Computed values

formula, symmetry, system, method, remark, result, expt.
VCr3Mn, Cmmm, -, r2SCAN, -, E_f -0.08 eV atom⁻¹, -
Th2Se3, Pnma, (301) facet, r2SCAN, -, WF 3.53 eV, -
MoMnSb2, P-3m1, -, r²SCAN+rVV10, -, largest atom-resolved magnetic moment 3.89 Bohr magnetons; magnetisation μ_0M 0.26 T; abs(P(E_F)) 4 %; energy gain of the FM state over the most stable alternative spin configuration -33 meV per magnetic atom, -
Al3O5H, C2/c, -, r2SCAN, -, net magnetic moment μ 0.00 μB per atom, -
NbRuS4, Pnma, -, r²SCAN+rVV10, -, average volume per atom 17.2 Å³/atom, -
BaNiC2, P4/mmm, -, PBEsol, -, density 4.45 g/cc; energy relative to competing phases 134 meV per atom; electronic density of states at the Fermi level N(E_F) 0.14 per eV per atom, -
Zr7N8, Cmcm, -, r2SCAN, -, E_f -1.88 eV atom⁻¹, -
Ba4CuN3, P2/m, -, r2SCAN, -, E_f -0.52 eV atom⁻¹, -
Y2WN4, Fd-3m, -, HSE06, -, calculated band gap 1.89 eV, -
CuFe2SnC2O4F12, C2/c, (10-1) facet, r²SCAN+rVV10, may be polar, surface energy γ 0.51 J/m2, -
SnVO2, Pnnm, -, r²SCAN+U+rVV10, -, average volume per atom 13.5 Å³/atom, -
MnBi, P4/mmm, -, r²SCAN with spin-orbit coupling in second variation, -, μ_orb of the most magnetic atom (r2SCAN) 0.042 Bohr magnetons, -
Fe2Ge, Pbcm, (011) facet, r2SCAN, -, surface energy γ 1.26 J/m2, -
alpha-Ga2O3, -, -, r2SCAN, -, compression modulus 235 GPa, "bulk modulus = 220 GPa (powder, synchrotron X-ray diffraction in a diamond-anvil cell)"
(ClOF3)(ClF3), P212121, -, "diffusion Monte Carlo on cohesion (with LDA's fixed nodes, against r²SCAN+rVV10)", -, diffusion Monte Carlo correction to the cohesive energy -0.32 eV atom⁻¹, -
Y3MnO6, P21/c, -, r²SCAN+U, -, net magnetic moment μ 0.00 μB per atom, -
Ca4MgPtSi2, I4/mcm, (110) facet, r2SCAN, -, surface energy γ 1.00 J/m2, -
Sr2FeAuS4, Pccm, -, r2SCAN, -, net magnetic moment μ 0.00 μB per atom, -
LaMnAlO4, P3, -, r²SCAN+U, the magnetic order is undecided, net magnetic moment μ 0.08 μB per atom, -
ZnGa2O2, P21/m, -, r2SCAN, -, E_f -1.32 eV atom⁻¹, -
SrLa3Mn3AlSi4B12, P1, -, r2SCAN, -, net magnetic moment μ 0.00 μB per atom, -
Li2CdGe, Fm-3m, -, r2SCAN, -, average volume per atom 16.2 Å³/atom, -
CaMn4C3, P4/mmm, -, r2SCAN, the magnetic order is undecided, net magnetic moment μ 1.01 μB per atom, -
Zn4Fe19O32, Cm, -, r²SCAN+U, -, net magnetic moment μ 1.16 μB per atom, -